KSrTa2O6(102) surface [#123] by r²SCAN+rVV10 → γ_surf 1.6 J m-2
CuMgO2 [Cmme] by r²SCAN+rVV10 → rigidity modulus 92 GPa, tensile modulus 233 GPa
Sc4Te5S [C2/m], (100) surface by r²SCAN+rVV10 → E_vac − E_F 5.0 eV
TiTa3N4 [Pm-3m] by r2SCAN meta-GGA → magnetization M 0.0 μB per atom
Ga7AlP8(110) surface [#216] by band alignment in G0W0 (on r²SCAN's bands) → IP (G0W0) 6.22 eV, electron affinity χ at the G_0W_0 level 3.82 eV, E_CBM − E(H⁺/H₂) at pH 7 (G0W0, vacuum energy scale) 0.21 eV, depth of the G₀W₀ valence band maximum below the water oxidation level at pH 7 0.96 eV, lesser of the water reduction and oxidation margins at pH 7 from G_0W_0 band edges of the most stable face 0.21 eV
Co2PtTe6(0001) surface [#162], without spin polarization by DFT (PBEsol) → γ_surf 0.2 J m-2
NbCoB2 [Pnma] by DFT (PBEsol) → volume per atom 9 Å³/atom [expt.: volume 9.72 Å³/atom (diffraction)]
AgInS2 [Pna21] by an optimally tuned hybrid (PBE-based) → tuned short-range exact-exchange mixing parameter 26.5 %, ⟨r²⟩ − ⟨r⟩² of the Wannier function used for tuning 2.15 Å²
Hf2TcPt [#225] by r2SCAN meta-GGA → density ρ 15.36 g cm⁻³, E_coh 6.99 eV atom⁻¹, DOS(E_F) 0.759 per eV per atom
LiSrP [P63/mmc] by r2SCAN meta-GGA → calculated min. direct gap 1.86 eV
Al3O3(PO4) [#160] by a search for surface states (r²SCAN) (remark: a learned potential puts a cut that couldn't be used 0.63 J/m² lower) → calculated energy depth to which empty surface states extend into the bandgap 1.20 eV, calculated in-gap extent of occupied surface states above the bulk VBM 1.08 eV
Hf3GeO8 [#121], interstitial C atom (C_i) by r²SCAN, against HSE06's band edges → donor level below the CBM 2.86 eV, acceptor ionisation energy (E_A − E_V) 3.53 eV, deepest defect level measured from the nearest band edge 2.86 eV